tetragonal BaCuLaO4 [P4/nmm]; DFT (r2SCAN); E_form -2.40 eV/atom
Au overlayer formed on Pd(100) at T = 365 K and F = 0.1 ML s⁻¹; DFT (PBE); step-descent barrier 0.502 eV
rhombohedral AlO3Sc [R3c]; DFT (r2SCAN); electronic contribution to the dielectric constant 3.90; minimum optical phonon frequency at q = 0 242 1/cm; highest zone-centre vibrational frequency including the LO shift 803 1/cm
CdI2-type Br2Mg; r2SCAN+rVV10; E_form -1.71 eV/atom; vs observed: formation enthalpy = -524.3 kJ/mol (hexagonal, 298 K)
tetragonal BaIn3Sn2Y4 [P4/mmm]; DFT (PBE); mean atomic volume 28.8 Å³/atom
GaN: GaN with 1 Al and 2 H added, and 1 Ga removed, in charge state +2, structure 7a0de5; our DFT code (PBEsol); energy relative to the starting structure -0.18 eV
HfO2: polar orthorhombic HfO2 with 1 Si added, and 1 Hf and 2 O removed, in charge state +2, structure 61a4fa; our DFT code (PBEsol); energy relative to the starting structure -0.42 eV
AcPdCu4 [Cmmm]; DFT (r2SCAN); computed bandgap energy 0.00 eV
rhombohedral AlGaPSe [R-3m]; hybrid DFT (HSE06); computed bandgap energy 1.63 eV
orthorhombic perovskite O3PbSr, element: O, temperature: 1200, vacancies: 2; PET-MAD corrected by r2SCAN, by classical dynamics; O diffusion activation energy E_a (2% of O sites vacant, MD with a DFT-corrected MLIP) 0.55 eV
10-micron zincblende SiC film with a doping level of 7 x 10^15 cm^-3; Quantum ESPRESSO (PBE); electrical breakdown voltage 459 V; electron drift speed at breakdown 1.51 10⁷ cm/s; impact ionisation threshold for holes 2.62 eV
NaAs4O6I [P6/mmm]; optB86b-vdW; volumetric mass density 4.18 g/cm³; energy relative to competing phases 24 meV/atom
orthorhombic MnN3Th2 [Immm]; DFT (r2SCAN); largest local moment 2.39 μB; magnetisation μ_0M 0.00 T; unsigned degree of spin polarisation at E_F 0.0 %; E(lowest non-FM order) − E(FM) -75 meV per magnetic atom
rhombohedral S3ScTm [R-3]; DFT (r2SCAN); volumetric mass density 4.55 g/cm³; energy relative to competing phases 31 meV/atom
cubic H6Mg2Ru [Fm-3m], native H interstitial; the study of a defect (r2SCAN, against HSE06's band edges); defect formation energy at mid-gap under the most favorable growth conditions 0.68 eV
monoclinic As2PPd6 [C2/m]; DFT (r2SCAN); E_form -0.36 eV/atom
orthorhombic Pd2Ta [Immm]; DFT (r2SCAN); magnetic moment 0.00 μB per atom
monoclinic CF2OTh2 [P2/m]; r2SCAN+rVV10; E_form -3.13 eV/atom
Si: silicon with 2 B and 1 N added, and 2 Si removed, in charge state −1, structure de00b1; our DFT code (PBEsol); energy relative to the starting structure -0.45 eV
BaRu2Si2 [I4/mmm]; DFT (PBE); E_form -0.61 eV/atom
orthorhombic Fe6Ga3Ge2Mn3 [Pmm2]; DFT (r2SCAN); volumetric mass density 7.89 g/cm³; energy relative to competing phases 38 meV/atom; atomisation energy per atom 3.97 eV/atom; total DOS at the Fermi energy 0.43 per eV per atom
tetragonal CoLaSi [P4/nmm]; DFT (r2SCAN); E_form -0.64 eV/atom
monoclinic Al8Mo3 [C2/m]; DFT (r2SCAN); E_form -0.37 eV/atom
Cu2Al3 [P-3m1], (01-12) surface; DFT (r2SCAN); E_vac − E_F 4.59 eV
trigonal O7S2Sn [P3]; DFT (r2SCAN); mean atomic volume 14.3 Å³/atom
orthorhombic BaC6La2 [Fmmm]; r2SCAN+rVV10; volumetric mass density 4.71 g/cm³; atomisation energy per atom 6.57 eV/atom; total DOS at the Fermi energy 0.263 per eV per atom
crystal of silicon grown at 900 °C with indium impurities at a density of 10^18 cm⁻³; our DFT code (r2SCAN) (remark: an upper limit); log10 of the compensating charge density in e/cm³ 12
ZnAl2S4 [Pmm2]; hybrid DFT (HSE06); computed bandgap energy 3.06 eV; vs observed: ZnAl2S4 (spinel, Fd-3m): band gap = 3.42 eV
PbAs2O6 [P63/mcm]; DFT (r2SCAN); energy relative to competing phases -67 meV/atom
tetragonal Sb3Sc5 [P4/nmm]; DFT (PBEsol); E_form -0.88 eV/atom; vs observed: Sb3Sc5 (Pnma): formation enthalpy = -763.2 kJ/mol, or -0.9888 eV/atom (powder, 298 K, high-temperature direct synthesis calorimetry)
Fe2VSi [Fm-3m]; DFT (r2SCAN); largest local moment 1.45 μB; magnetisation μ_0M 0.00 T; unsigned degree of spin polarisation at E_F 0.0 %; E(lowest non-FM order) − E(FM) -98 meV per magnetic atom
orthorhombic HORb [Cmc21]; r2SCAN+rVV10; magnetic moment 0.00 μB per atom